Within DFT (r2SCAN), ThCo₂Sn₂ in P4/nmm, No. 129 is found to have a G-modulus of 38 GPa and an E of 102 GPa.
SrCuSb in P6₃/mmc, No. 194 was studied in DFT (r2SCAN), where its G-modulus equals 38 GPa and its E equals 92 GPa. As measured, SrCuSb (P63/mmc) has a shear modulus of 35 GPa (polycrystal, 99% dense, 295 K, sing-around ultrasonics) and a Young's modulus of 85 GPa (polycrystal, 99% dense, 295 K, sing-around ultrasonics).
Within r²SCAN+rVV10, BaAs₂P in C2/m, No. 12 is found to have a G-modulus of 26 GPa and an E of 65 GPa.
Within DFT (r2SCAN), Ba₂SrB₁₈ in P4/mmm, No. 123 is found to have a G-modulus of 132 GPa and an E of 307 GPa.
Within DFT (r2SCAN), CaSnO3 in Cmcm is found to have a G-modulus of 78 GPa and an E of 200 GPa. Measurements on CaSnO3 (Pnma) find a shear modulus of 88 GPa (powder, ultrasonic interferometry).
Within DFT (r2SCAN), Hf₂CN in R3̄m, No. 166 is found to have a G-modulus of 196 GPa and an E of 469 GPa.
SrNiAl₄ in Cmcm, No. 63 was studied in DFT (r2SCAN), where its G-modulus equals 56 GPa and its E equals 133 GPa.
thorium nitride iodide in R3̄m, No. 166 was studied in r²SCAN+D4, where its G-modulus equals 20 GPa and its E equals 51 GPa.
Within DFT (r2SCAN), orthorhombic Ti₃Sn is found to have a G-modulus of 50 GPa and an E of 131 GPa.
Cu₇GaAl₄ in P1̄, No. 2 was studied in DFT (r2SCAN), where its G-modulus equals 69 GPa and its E equals 178 GPa.
Within DFT (r2SCAN), Ba₃Fe₁₀SnO₂₀ in C2/m, No. 12 is found to have a G-modulus of 40 GPa and an E of 106 GPa.
NaNi₄As₃ in P4/mmm, No. 123 was studied in DFT (r2SCAN), where its G-modulus equals 39 GPa and its E equals 103 GPa.